First-principles data

Calculations on a (100) slab of NaCl-type yttrium monoselenide with r2SCAN+rVV10 yield a work function of 2.76 eV.
Calculations on GaP with 1×10¹³ cm⁻³ Zn at +0.6% strain with effective-mass theory with HSE06 parameters and dopant level yield a binding energy of 50.3 meV and a rms radius of 2.25 nm.
Calculations on Al2HNb2Si2 [P1, no. 1] with r²SCAN yield a formation energy of -0.31 eV per atom.
Calculations on HfBrCl [R-3m] with HSE06+D3 yield a formation energy of -1.54 eV per atom.
Calculations on Y2CdSe4 [P2/c] with r2SCAN+rVV10 yield a formation energy of -1.74 eV per atom.
Calculations on LiTl2BO3 [R3] with r2SCAN+rVV10 yield a magnetic moment of 0.00 μB per atom.
With r2SCAN+rVV10, we obtain for a (110) slab of BBa3BiO3 [P-421m, no. 113] a surface energy of 0.54 J/m².
With VASP (PBEsol, Makov-Payne), we obtain for threefold vacancy beside Sn in HfO2 at Δμ(O) = −3 eV a relaxation energy of the first electron of 1.35 eV, an optical depth of the first electron of 3.15 eV, a correlation energy U of -0.512 eV and a binding energy of 0.393 eV.
With VASP (PBEsol with hybrid band edges), we obtain for GaAs with 25% AlAs, doped with 10^18.35 cm⁻³ Be, grown at 850 °C with anion share 0.65 and 10^−1 bar of hydrogen, annealed at 400 °C a log10 of the holes per cm³ of 18.23, an acceptor level of 0.0324 eV, a log10 of the compensating charge per cm³ of 15.72 and a supersaturation of -0.738 eV.
Calculations on HfPSe [Pnma, no. 62] with r²SCAN yield a formation energy of -0.89 eV per atom.
Calculations on AlLa2Ru2 [P4/mbm, no. 127] with r²SCAN yield a density of 7.75 g/cm³, an energy above competing phases of 174 meV/atom, a cohesive energy of 5.11 eV/atom and a states at Fermi level of 0.50 per eV per atom.
With VASP (PBEsol), we obtain for AlSb, doped with 10^18.5 cm⁻³ Si, grown at 525 °C with anion share 0.2 a log10 of the holes per cm³ of 18.50, a log10 of the compensating charge per cm³ of 14.79 and a supersaturation of -0.123 eV.
Calculations on CaHgO2 [R-3m, no. 166] with HSE06 yield a theoretical band gap of 3.84 eV.
With HSE06, we obtain for BrFTl2 [I4/mcm, no. 140] a theoretical band gap of 2.46 eV.
Calculations on KLaTe2 [R-3m, no. 166] with HSE06 yield a theoretical band gap of 2.20 eV.
Calculations on post-perovskite sodium trifluorozincate with r²SCAN yield a volume of 11.3 Å³ per atom. Experimentally, NaZnF3 (Pnma) has a volume of 11.72 Å³/atom (293 K, diffraction).